First-principles data

1. ordered Mg₀.₅Cd₀.₅F₂ (Cmmm), cell parameters taken from MgZnF₄: SevenNet-l3i5 (machine-learned potential) (remark: without LO-TO splitting) top zone-centre optical mode 629 cm-1
2. chalcopyrite BeSnAs₂ (I4̄2d), uniaxially strained by -0.5% along [110]: PBEsol (remark: without LO-TO splitting) top zone-centre optical mode 535 cm-1
3. ordered Mg₀.₇₅Zn₀.₂₅S (Pm3̄m): PBEsol (remark: without LO-TO splitting) top zone-centre optical mode 316 cm-1
4. NiAs-type NiTe (P6₃/mmc), uniaxially strained by -3% along [0001]: PET-OMat-S (machine-learned potential) (remark: without LO-TO splitting) top zone-centre optical mode 226 cm-1
5. ZrPCl (P3m1), (0001) in-plane biaxial strain of +2.4%, no out-of-plane cell relaxation: PBE+D3(BJ) (remark: without LO-TO splitting) top zone-centre optical mode 340 cm-1
6. half-Heusler YPtBi: PET-OMat-S (machine-learned potential) (remark: without LO-TO splitting) top zone-centre optical mode 153 cm-1
7. w-InN, uniaxially strained by +3% along [0001]: vdW-DF-cx (remark: without LO-TO splitting) top zone-centre optical mode 529 cm-1 [experiment: InN (F-43m): highest zone-centre phonon 457 cm⁻¹ (film, Raman scattering)]
8. ordered Cd₀.₅Zn₀.₅Te (P3m1): BLYP (remark: without LO-TO splitting) top zone-centre optical mode 150 cm-1
9. Sb₂S₃ (C2/m), biaxial ε_∥ = +3%, (001) plane: r2SCAN+D3(BJ) (remark: without LO-TO splitting) top zone-centre optical mode 339 cm-1
10. AuSn₃ (Pm3̄m): PBEsol+D3 (remark: without LO-TO splitting) top zone-centre optical mode 125 cm-1
11. SnSiC2 (P3m1): PBEsol (remark: without LO-TO splitting) top zone-centre optical mode 795 cm-1
12. Li₄CoAuIn₂ (R3m): MACE-MPA-0 (machine-learned potential) (remark: without LO-TO splitting) top zone-centre optical mode 370 cm-1
13. Co₂Si (Fm3̄m): SevenNet-l3i5 (machine-learned potential) (remark: without LO-TO splitting) top zone-centre optical mode 456 cm-1
14. Al3GaO6 (Cm), -1.5% biaxial strain in the (010) plane: r²SCAN (remark: without LO-TO splitting) top zone-centre optical mode 852 cm-1
15. CrMnZnAl₉ (P6̄m2): SevenNet-0 (machine-learned potential) (remark: without LO-TO splitting) top zone-centre optical mode 365 cm-1
16. NbW₂ (I4/mmm), biaxial ε_∥ = +0.8%, (001) plane: PBE (remark: without LO-TO splitting) top zone-centre optical mode 245 cm-1
17. BaCaTi2O6 (P4mm): PBE (remark: without LO-TO splitting) top zone-centre optical mode 736 cm-1
18. TiMoNi₂Si₄ (P2/m): MACE-MPA-0 (machine-learned potential) (remark: without LO-TO splitting) top zone-centre optical mode 397 cm-1
19. ordered HgS₀.₈Se₀.₂ (Cm): Stillinger-Weber (force field) (remark: without LO-TO splitting) top zone-centre optical mode 346 cm-1
20. RuPt (P4/mmm): RPBE (remark: without LO-TO splitting) top zone-centre optical mode 192 cm-1
21. CsTlTiCl₆ (P3m1): PBEsol (remark: without LO-TO splitting) top zone-centre optical mode 329 cm-1
22. Ag2CoAl (P4/mmm), at 4 GPa: EAM (force field) (remark: without LO-TO splitting) top zone-centre optical mode 301 cm-1
23. PbGe₃Se₂Te₂ (C2/m): MACE-MPA-0 (machine-learned potential) (remark: without LO-TO splitting) top zone-centre optical mode 157 cm-1
24. W3Ti2 (C2/m): EAM (force field) (remark: without LO-TO splitting) top zone-centre optical mode 294 cm-1